When tetragonal NbTcO4 (I41md) is calculated with r²SCAN, the volume per atom is 11 Å3/atom.
When tetragonal Li2BaGeSe4 (I-42m) is calculated with HSEsol, the heat of formation is -1.3 eV/atom.
When rhombohedral (C3N3Cl3)(Cl2)3 (R3) is calculated with r²SCAN+D4, the volume per atom is 26 Å3/atom.
In experiments on K2S (Fm-3m), the formation enthalpy is -376.6 kJ/mol (298 K, review of thermochemical data). When hexagonal potassium sulfide (P63/mmc) is calculated with r²SCAN+rVV10, the heat of formation is -1.2 eV/atom.